| crystal | symmetry | system | functional | remark | result | experimental value |
|---|---|---|---|---|---|---|
| tetragonal Zr5TiZn4 | P4/mmm | - | r2SCAN meta-GGA | - | density of states within about 0.4 eV of the Fermi level 0.752 states/eV per atom | - |
| rhombohedral CrSnO2 | R-3m | S substitutional on O (S_{O}), sublattice concentration 1/14 | r2SCAN meta-GGA | - | density of states within about 0.4 eV of the Fermi level 0.122 states/eV per atom; spin polarisation near the Fermi level 2.56 %; net spin moment of the cell 20.7 μB; largest spin moment on one atom 2.623 μB | - |
| trigonal RhZn15 | P312 | neutral interstitial B (B_{i}), 48-atom supercell | GGA-PBEsol | - | density of states within about 0.4 eV of the Fermi level 0.222 states/eV per atom | - |
| tetragonal TiAuIn2 | P4/mmm | neutral vacant Ti site (Va_{Ti}), 32-atom supercell | v2-sregTM | - | density of states within about 0.4 eV of the Fermi level 0.562 states/eV per atom | - |
| triclinic TiMo2NbC4 | P-1 | neutral Nb antisite on the Mo site (Nb_{Mo}), 32-atom supercell | r²SCAN+D3(BJ)-ATM | - | density of states within about 0.4 eV of the Fermi level 0.299 states/eV per atom | - |
| trigonal Mg6Rh2Pt | P-3m1 | Zn substitutional on Pt (Zn_{Pt}), sublattice concentration 1/4 | HSE12 | - | density of states within about 0.4 eV of the Fermi level 0.286 states/eV per atom | - |
| FeSi | Pm-3m | - | GGA-PBEsol | - | density of states within about 0.4 eV of the Fermi level 0.500 states/eV per atom; shear modulus (Hill average) 120.0 GPa; Young's modulus (Hill average) 311.6 GPa; elastic constant C11 473.1 GPa; elastic constant C12 150.4 GPa; elastic constant C44 98.24 GPa | FeSi (P213): shear modulus 116.5 GPa (ultrasonic interferometry with synchrotron X-rays), Young's modulus 310 GPa |
| cubic HfFe4Al | F-43m | neutral vacant Hf site (Va_{Hf}), 24-atom supercell | GGA-PBEsol | - | density of states within about 0.4 eV of the Fermi level 0.887 states/eV per atom; spin polarisation near the Fermi level -0.60 %; net spin moment of the cell 24.39 μB; largest spin moment on one atom 1.667 μB | - |
| monoclinic HfPdSi | P21/m | In substitutional on Si (In_{Si}) (next to 4 Hf and 5 Pd), sublattice concentration 1/12 | GGA-PBEsol | - | density of states within about 0.4 eV of the Fermi level 0.320 states/eV per atom | - |
| tetragonal La2Ni4AgSi3 | P-4m2 | neutral Ni antisite on the La site (Ni_{La}), 30-atom supercell | HISS | - | density of states within about 0.4 eV of the Fermi level 0.393 states/eV per atom | - |
| Cu2C3S3 | P-1 | Be substituting for S (site 1 of 3), 1 in 12 | r²SCAN+SOC | - | density of states within about 0.4 eV of the Fermi level 0.166 states/eV per atom | - |
| tetragonal Ca4Ag3Bi8 | P-4m2 | - | BLYP | - | density of states within about 0.4 eV of the Fermi level 0.578 states/eV per atom | - |
| trigonal CoPtNi2Si5 | P3m1 | - | OFR2 | - | density of states within about 0.4 eV of the Fermi level 0.380 states/eV per atom | - |
| cubic NiAlGe | F-43m | Co substitutional on Ni (Co_{Ni}), sublattice concentration 1/8 | vdW-DF-cx | - | density of states within about 0.4 eV of the Fermi level 0.383 states/eV per atom | - |
| rock salt ZrN | - | - | r²SCAN+rVV10 | - | density of states within about 0.4 eV of the Fermi level 0.311 states/eV per atom | - |
| orthorhombic Ta6Ag3Au | Amm2 | - | GGA-PBEsol | doubtful: it relaxed to a cell whose proportions differ from the given one's by over 8% | density of states within about 0.4 eV of the Fermi level 0.584 states/eV per atom; shear modulus (Hill average) 72.95 GPa; Young's modulus (Hill average) 194.1 GPa; highest zone-centre vibration of the computed cell 185.1 cm⁻¹; energy of mixing from Ta3Ag2 and Ta3Au2 in the I4/mmm structure -5.211 meV/atom; Poisson's ratio (Hill average) 0.330 | - |